First-principles data

Hf2IrPtCu2Al2 (space group Fmm2) by r²SCAN → volume 15.5 Å³ per atom
Hf3TaMn4 (space group P4/mmm) by PBEsol → volume 14.8 Å³ per atom
ordered MgSe0.125Te0.875 (space group Pmm2) by PET-OMat-S+D3(BJ) (machine-learned potential) → volume 32.0 Å³ per atom
Hf4AlC2As (space group P-6m2) by LDA → volume 15.6 Å³ per atom
TiVO4 (space group C2/m) by CHGNet 0.3.0 (machine-learned potential) → volume 12.2 Å³ per atom
Sr2FeCuP2 (space group P-6m2) by MS0 (remark: not the ground state; doubtful: the cell isn't fully relaxed) → volume 21.3 Å³ per atom
La2CoLiC (space group P4/mmm) by PBEsol → volume 20.3 Å³ per atom
Al (aluminum) (space group Im-3m), at a pressure of 5 GPa by r²SCAN → volume 15.3 Å³ per atom [expt.: Al (Fm-3m) at ambient pressure: volume = 16.60 Å³/atom (diffraction)]
ZnPo (zinc polonide) (space group P6_3mc) by PET-MAD-S 1.6 (machine-learned potential) → volume 31.7 Å³ per atom [expt.: ZnPo (F-43m): volume = 31.39 Å³/atom (diffraction)]
S (sulphur) (space group C2/c), at a pressure of 3 GPa by LDA → volume 19.3 Å³ per atom [expt.: S (C2/c) at ambient pressure: volume = 25.31 Å³/atom (163 K, diffraction)]
ordered Ge0.5Si0.5O2 (space group Fdd2) by vdW-DF-cx → volume 15.1 Å³ per atom
La3FeAl2O9 (space group Cmmm), -0.8% uniaxial strain along [010] by PET-OMat-S (machine-learned potential) → volume 11.1 Å³ per atom
WReS2Se2 (space group P3m1) by rev-vdW-DF2 → volume 18.9 Å³ per atom
ordered Hf0.5Zr0.5Mo2O8 (space group C2/m), +1% strain applied along the [100] axis by PET-OMAD-S (machine-learned potential) → volume 16.6 Å³ per atom
BaScSiF (space group P4/nmm) by SevenNet-0 (machine-learned potential) → volume 24.7 Å³ per atom
SnSi2 (space group P6/mmm) by PET-MAD-S 1.6 (machine-learned potential) (remark: doubtful: it relaxed to a cell whose proportions differ from the given one's by over 8%) → volume 20.4 Å³ per atom
In2Sn7 (space group P-31m), +1% biaxial strain in the (0001) plane by r²SCAN → volume 27.6 Å³ per atom
ordered Zr0.5Ti0.5Te2 (space group P2/m), -2% strain applied along the [001] axis by r²SCAN+D3(BJ) → volume 28.5 Å³ per atom
Sc6PSb5 (space group C2/m) by PET-MAD-S 1.6 (machine-learned potential) → volume 24.4 Å³ per atom
Ti4ZnRh (space group P4/nmm) by r²SCAN → volume 15.7 Å³ per atom
Ga2Al2BAs5 (space group Cm), ordered Cm structure with 53% unlike-atom pairs by r²SCAN → volume 20.8 Å³ per atom
PtSbS (space group P213) by MS-PBEl → volume 20.0 Å³ per atom
Ta3Mo2CN4 (space group P3m1) by r²SCAN → volume 10.6 Å³ per atom
SrPbMo2O8 (space group I-4), -0.8% strain applied along the [001] axis by HSE06 → volume 14.9 Å³ per atom